compound & symmetry & system & method & remark & result & measured \\
\hline
Pd$_6$GeSi$_2$ & P-6 & - & DFT-PBE & - & a 6.621 Å; c lattice constant 3.503 Å; mass per unit volume 9.581 g/cm³; average nearest-neighbor distance 2.502 Å; distance from palladium to the closest atom in its first coordination shell 2.456 Å; distance from Pd to its farthest first-shell neighbor 2.954 Å & - \\
Y$_6$ScInN$_8$ & P2/m & (001) biaxial strain, ε = -0.5% & DFT-PBE & - & a 5.917 Å; unit cell dimension b 3.407 Å; c lattice constant 11.29 Å; mass per unit volume 5.962 g/cm³; average nearest-neighbor distance 2.390 Å; distance from nitrogen to the closest atom in its first coordination shell 2.333 Å & - \\
In$_3$AlSb$_4$ & Cm & - & DFT-r2SCAN & - & a 29.92 Å; unit cell dimension b 4.576 Å; c lattice constant 7.902 Å; mass per unit volume 5.290 g/cm³; average nearest-neighbor distance 2.756 Å; lattice angle β of the conventional cell 94.98 deg & - \\
BaCoSnTe$_4$ & I-4 & - & DFT-PBE & - & a 8.774 Å; c lattice constant 6.559 Å; mass per unit volume 5.429 g/cm³; average nearest-neighbor distance 2.775 Å & - \\
WMoO$_5$ & I4mm & - & DFT-PBE & - & a 5.255 Å; c lattice constant 9.058 Å; mass per unit volume 4.777 g/cm³; average nearest-neighbor distance 1.876 Å & - \\
In$_5$Ga$_3$N$_8$ & P-4 & (001) biaxial strain, ε = +1% & DFT-PBE & - & a 4.921 Å; c lattice constant 9.540 Å; mass per unit volume 6.435 g/cm³; average nearest-neighbor distance 2.051 Å; distance from indium to the closest atom in its first coordination shell 2.168 Å; distance from In to its farthest first-shell neighbor 2.195 Å & - \\
α-GaAsO$_4$ & - & (0001) biaxial strain, ε = -1% & DFT-PBE & - & a 5.063 Å; c lattice constant 11.72 Å; mass per unit volume 3.995 g/cm³; average nearest-neighbor distance 1.740 Å; distance from oxygen to the closest atom in its first coordination shell 1.716 Å; distance from O to its farthest first-shell neighbor 1.861 Å & unstrained GaAsO4 (P3121): a = 4.997, c = 11.386 Å (experimental value quoted from Cambon et al.); unstrained GaAsO4 (hexagonal, P3121): density = 4.2 g/cm³ (calculated from X-ray cell) \\
CsO3Cl & Pnma & +3.6% biaxial strain in the (001) plane & DFT-r2SCAN & - & a 14.54 Å; unit cell dimension b 6.231 Å; c lattice constant 5.011 Å; mass per unit volume 3.164 g/cm³; average nearest-neighbor distance 1.820 Å; distance from cesium to the closest atom in its first coordination shell 3.145 Å & unstrained CsO3Cl (R3m): density = 3.57 g/cm³ \\
Rb$_3$CrBr$_6$ & I4/mmm & - & DFT-PBEsol & - & a 8.161 Å; c lattice constant 11.69 Å; mass per unit volume 3.359 g/cm³; average nearest-neighbor distance 2.739 Å; distance from rubidium to the closest atom in its first coordination shell 3.290 Å; distance from Rb to its farthest first-shell neighbor 3.343 Å & - \\
CrNbN2 & R-3m & at 5 GPa & DFT-PBEsol & - & a 3.025 Å; c lattice constant 14.06 Å; mass per unit volume 7.734 g/cm³; average nearest-neighbor distance 2.074 Å; distance from chromium to the closest atom in its first coordination shell 2.043 Å; distance from Cr to its farthest first-shell neighbor 2.043 Å & - \\
TaNbO$_5$ & Pmm2 & - & DFT-PBE & - & a 3.860 Å; unit cell dimension b 7.455 Å; c lattice constant 6.221 Å; mass per unit volume 6.565 g/cm³; average nearest-neighbor distance 1.940 Å & - \\
SmPrV$_4$Ge$_4$ & P4/mmm & - & DFT-PBE & - & a 3.952 Å; c lattice constant 11.73 Å & - \\
MgZn$_2$Te$_3$ & Imm2 & (001) biaxial strain, ε = +2% & DFT-r2SCAN & - & a 4.481 Å; unit cell dimension b 13.49 Å; c lattice constant 6.105 Å; mass per unit volume 4.841 g/cm³; average nearest-neighbor distance 2.683 Å; distance from magnesium to the closest atom in its first coordination shell 2.783 Å & - \\
Ta$_2$Nb$_4$AsP$_5$ & Imm2 & +3% strain applied along the [001] axis & DFT-r2SCAN & - & a 3.323 Å; unit cell dimension b 3.326 Å; c lattice constant 35.59 Å; mass per unit volume 8.133 g/cm³; average nearest-neighbor distance 2.552 Å; distance from tantalum to the closest atom in its first coordination shell 2.538 Å & - \\
Fe2O3 & R-3c & +1.6% biaxial strain in the (0001) plane & DFT-PBEsol & doubtful: the run may have ended in a false, metastable or unconverged electronic or spin state & a 4.805 Å; c lattice constant 13.02 Å; mass per unit volume 6.114 g/cm³; average nearest-neighbor distance 1.891 Å; distance from oxygen to the closest atom in its first coordination shell 1.891 Å; distance from O to its farthest first-shell neighbor 1.954 Å & unstrained Fe2O3 (corundum-type alpha, R-3c): a = 5.036, c = 13.751 Å (hexagonal setting, powder XRD); unstrained Fe2O3 (hematite, R-3c): density = 5.12 g/cm³ \\
MoWTe$_4$ & - & sheet & DFT (LDA) & - & a 3.482 Å; unit cell dimension b 6.032 Å; average nearest-neighbor distance 2.700 Å; vertical distance between the top and bottom atoms 3.610 Å & - \\
Co4NiSi10 & I4/mmm & - & DFT-PBEsol & - & a 3.761 Å; c lattice constant 26.63 Å; mass per unit volume 5.072 g/cm³; average nearest-neighbor distance 2.293 Å & - \\
L12 Co$_3$Pt & - & at 15 GPa & DFT-PBEsol & - & a 3.539 Å; mass per unit volume 13.93 g/cm³; average nearest-neighbor distance 2.503 Å; distance from platinum to the closest atom in its first coordination shell 2.503 Å; distance from Pt to its farthest first-shell neighbor 2.503 Å; volumetric strain -5.343 % & Co3Pt (Pm-3m) at ambient pressure: a = 3.664 Å \\
Mn$_2$HfCrO$_6$ & Pmm2 & - & PBE+U & - & a 5.504 Å; unit cell dimension b 5.539 Å; c lattice constant 4.282 Å & - \\
SbVN$_2$Cl$_2$ & - & sheet & DFT-PBEsol & - & a 3.483 Å; average nearest-neighbor distance 2.234 Å; vertical distance between the top and bottom atoms 6.195 Å; distance from chlorine to the closest atom in its first coordination shell 2.593 Å; distance from Cl to its farthest first-shell neighbor 2.840 Å & - \\
Na$_2$LiS$_3$ & Amm2 & at 3 GPa & DFT-PBE & - & a 5.101 Å; unit cell dimension b 12.59 Å; c lattice constant 7.226 Å; mass per unit volume 2.133 g/cm³; average nearest-neighbor distance 2.436 Å; distance from sulfur to the closest atom in its first coordination shell 2.097 Å & - \\
YGa$_2$AlN$_4$ & Pm & (001) biaxial strain, ε = -1.6% & DFT-PBEsol & - & a 5.116 Å; unit cell dimension b 3.253 Å; c lattice constant 5.938 Å; mass per unit volume 5.233 g/cm³; average nearest-neighbor distance 1.932 Å; distance from yttrium to the closest atom in its first coordination shell 2.131 Å & - \\
CrVO4-type PVO$_4$ & Cmcm & - & DFT-PBE & not the ground state & a 5.260 Å; unit cell dimension b 7.893 Å; c lattice constant 6.424 Å; mass per unit volume 3.634 g/cm³; average nearest-neighbor distance 1.615 Å; distance from vanadium to the closest atom in its first coordination shell 1.931 Å & a = 5.232, b = 7.774, c = 6.285 Å (diffraction, on the paper's own axes) \\
Hf$_2$NbTi$_3$C$_6$ & C2/m & (001) biaxial strain, ε = -1.2% & DFT-r2SCAN & - & a 16.21 Å; unit cell dimension b 3.123 Å; c lattice constant 5.472 Å; mass per unit volume 8.436 g/cm³; average nearest-neighbor distance 2.192 Å; distance from titanium to the closest atom in its first coordination shell 2.167 Å & - \\